Computed values

intermetallic V₂CuGa (010) surface (P2₁/m), d_slab = 9.4 Å | DFT-LDA | vacuum work function: 4.2 eV
intermetallic La₃Ru₂Sn₇ (P2/m) | rev-vdW-DF2 | electronic DOS in a window of about ±0.4 eV centered on the Fermi energy: 0.605 states/eV per atom
intermetallic Fe₈NiGa₃ (C2), far configuration | HSE06 hybrid DFT | electronic DOS in a window of about ±0.4 eV centered on the Fermi energy: 0.363 states/eV per atom | degree of spin polarisation around EF: -37.97 % | net spin magnetization integrated over the cell: 44.98 μ_B | largest local spin magnetic moment μ_spin: 3.034 μ_B
intermetallic BaSrMgIn (F4̄3m) | MACE-MPA-0 (machine-learned potential) | GH: 17.41 GPa | E_VRH: 42.25 GPa | elastic stiffness c11: 38.77 GPa | elastic stiffness c12: 17.48 GPa | elastic stiffness c44: 24.21 GPa | ν_VRH: 0.213
intermetallic Ag₇Au₂Cu₆ (R3) | DFT (PBEsol) | density: 10.60 g/cm3 | mean distance to the closest neighbouring atom: 2.565 Å | cell length a: 7.303 Å | c-axis lattice parameter: 15.57 Å | average bond length from Au to its 6 closest atoms: 2.661 Å | average bond length from Ag to its 6 closest atoms: 2.623 Å
intermetallic ZrNbBi (Fmmm) | PBEsol+DMFT | largest paramagnetic-state d-shell local moment at long times: 0.051 μ_B | largest instantaneous d-shell moment m_inst: 1.699 μ_B | quasiparticle mass renormalisation: 1.054
Ba2NiO4 (I4/mmm), (001) surface, 19.3 Å film | WC (remark: doubtful: it includes the strain energy of another functional's geometry) | specific surface energy: 0.3 J/m²
ordered SrAuP₀.₅As₀.₅ (112̄0) surface (P6̄m2), d_slab = 8.8 Å | optB88-vdW (remark: doubtful: it includes the strain energy of another functional's geometry) | specific surface energy: 0.9 J/m²
lutetium bismuth oxide (LuBiO₃) (Pnma) | SevenNet-0+D3(BJ) (machine-learned potential) | formation enthalpy: -2.6 eV/atom
CaCu2P2 (I4/mmm), Cl substituting for P, 1 in 18 | r2SCAN meta-GGA | substitutional energy: -0.2 eV
silver aluminum sulfide (AgAlS₂) (R3̄m), (112̄0) surface plane, d_slab = 12.3 Å | HSEsol | CBM depth below vacuum: 3.9 eV
Sn (110) surface (Pa3̄), d_slab = 6.4 Å | DFT-LDA (remark: doubtful: the cells may differ in a second way, such as a distortion that only some of them made, so their differences needn't come from the stated change) | vacuum work function: 4.3 eV [lab value: Sn (I41/amd): work function = 4.4 eV (W0 in W = W0 + alpha T, extrapolated to 0 K, thermionic emission)]
intermetallic SrNiCu₂ (101̄0) surface (R3̄m), d_slab = 5.9 Å | r²SCAN+rVV10 | specific surface energy: 1.6 J/m²
NaPoSe₂ (I4₁/amd) | DFT (PBEsol) | calculated energy gap: 0.0 eV
magnesium iridium phosphide (MgIrP) (P6̄2m), arsenic dopant on a phosphorus site (next to 3 Ir and 6 Mg), 16.7% As substitution | optPBE-vdW | electronic DOS in a window of about ±0.4 eV centered on the Fermi energy: 0.311 states/eV per atom
francium rubidium gallium fluoride (Fr₂RbGaF₆) (Fm3̄m) | HISS | calculated largest Eg near the Fermi energy: 9.052 eV | calculated E_gap (HOMO-LUMO): 9.052 eV
silver copper tin sulfide (Ag₂CuSnS₄) (I4̄), arsenic dopant on a sulfur site, 6.25% As substitution | SG4 | electronic DOS in a window of about ±0.4 eV centered on the Fermi energy: 0.524 states/eV per atom
intermetallic Ti₄Ni₃ (R3̄), manganese dopant on a titanium site (site 1 of 3), substituted fraction x = 1/16 | HSE06 hybrid DFT | electronic DOS in a window of about ±0.4 eV centered on the Fermi energy: 0.650 states/eV per atom
ordered GaAs₀.₅Sb₀.₅ (P2₁), neutral antimony vacancy defect, 32-atom cell, chemical potentials of the pure elements | HSE06 hybrid DFT (remark: doubtful: it includes the strain energy of another functional's geometry) | defect formation energy: 0.4 eV
lanthanum gold silver germanide (LaAuAgGe₂) (I4̄m2), nickel dopant on a gold site, 11.1% Ni substitution | DFT (PBEsol) | electronic DOS in a window of about ±0.4 eV centered on the Fermi energy: 0.300 states/eV per atom
Pt5In, (010) film, about 8 Å thick ({110} on the underlying cubic axes), with Pd for the outermost Pt | HSE06 hybrid DFT | calculated energy gap: 0.0 eV
hafnium platinum nickel silicide (HfPt₂NiSi₄) (Pm), neutral hafnium vacancy defect, 32-atom cell, chemical potentials of the pure elements | HSE06 hybrid DFT (remark: doubtful: it includes the strain energy of another functional's geometry) | defect formation energy: 2.3 eV
Y₄C₂Te (112̄0) surface (R3̄m), d_slab = 5.5 Å | r2SCAN meta-GGA | specific surface energy: 1.2 J/m²
intermetallic Pd₂Al (Pnma) | r2SCAN meta-GGA | calculated energy gap: 0.0 eV
Li2BaCaP2 (P-3m1), (11-20) surface, 6.6 Å film | sX-LDA | calculated minimum vertical band gap: 1.008 eV
Hf₃S₂SeTe₃ (R3) | rVV10 | formation enthalpy: -1.1 eV/atom
manganese tin oxide (Mn₂Sn₃O₈) (C2/m), (110) surface plane, d_slab = 10.5 Å | WC | CBM depth below vacuum: 5.0 eV
Cd₇S₃SeTe₃ (Cm), antimony dopant on a tellurium site (site 1 of 3), substituted fraction x = 1/9 | r2SCAN meta-GGA | calculated E_gap (HOMO-LUMO): 0.000 eV
Nb, slab cut parallel to the (001) plane, roughly 14 Å in thickness, outermost Nb sites occupied by Ta | HSE06 hybrid DFT | electronic DOS in a window of about ±0.2 eV centered on the Fermi energy: 0.911 states/eV per atom
chalcopyrite CuBS₂, ruthenium dopant on a copper site, substituted fraction x = 1/10 | HSE06 hybrid DFT | calculated largest Eg near the Fermi energy: 1.566 eV | calculated E_gap (HOMO-LUMO): 1.566 eV | net spin magnetization integrated over the cell: 1 μ_B | largest local spin magnetic moment μ_spin: 0.655 μ_B [lab value: CuBS2 (I-42d): optical gap = 3.61 eV (at an unstated temperature, by diffuse reflectance, on a powder)]
intermetallic V₄MnAl (110) surface (P4/mmm), d_slab = 8.4 Å | r²SCAN+rVV10 | specific surface energy: 2.7 J/m²
intermetallic CoNi₄ (001) surface (I4/m), d_slab = 5.2 Å | r2SCAN meta-GGA | specific surface energy: 2.5 J/m²